Calculated properties

Ge3Si2C in Imm2, (100) surface, 5.5 Å film by PW91 -> density of electronic states g(E) within roughly 0.2 eV on either side of the Fermi level 0.381 states/eV per atom
LiGeTaO5 in Pnma by DFT (PBE) -> formation energy from the elements -2.33 eV per atom
Sc2InN3 in P-3m1, (10-10) surface, 11.1 Å film by DFT (PBE) -> VBM depth below vacuum 3.74 eV
zinc-blende gallium phosphide in F-43m, (110) face, 11.5 Å film by DFT (PBEsol) -> calculated Eg 1.00 eV; vs experiment: bulk GaP (zinc blende, F-43m): band gap 2.26 eV (indirect)
cubic BaZrO3 in Pm-3m, In substituting for Zr, 1 in 8 by DFT (PBEsol) -> lattice constant a 4.187 Å, avg. dopant–NN distance (6 neighbors) 2.149 Å, ΔV_atom/V_atom 0.357 %
molybdenum diphosphide in Cmc21, (010) face, 11.2 Å film by r2SCAN meta-GGA -> workfunction 4.90 eV
Bi2Te3-type indium(III) telluride in R-3m, sheet, 2 layers by r²SCAN+D3(BJ) (remark: doubtful) -> density of electronic states g(E) within roughly 0.2 eV on either side of the Fermi level 0.275 states/eV per atom
zinc-blende AlAs in F-43m by DFT (PBE) -> bulk modulus B0 67 GPa; vs experiment: bulk modulus 74 GPa (X-ray diffraction in a diamond anvil cell)
Nb2CN in P-3m1, (11-20) face, 10.5 Å film by DFT (PBEsol) -> workfunction 4.11 eV
pyrite cobalt disulfide, neutral sulfur vacancy (V_S), 24-atom cell, Co-rich by PET-OMat-S (machine-learned potential) -> formation energy E_f 0.49 eV
MoTeSe, sheet by DFT (PBEsol) -> reciprocal of the direction-averaged inverse hole effective mass 0.683 mₑ
B3AlP4 in P-4m2, neutral phosphorus vacancy (V_P) (next to 2 B), 32-atom cell by HSE06 hybrid DFT -> calculated width of the largest electronic gap close to EF 0.528 eV, net magnetic moment of the simulation cell (spin only) 1 μ_B, highest spin magnetic moment among all atomic sites 0.114 μ_B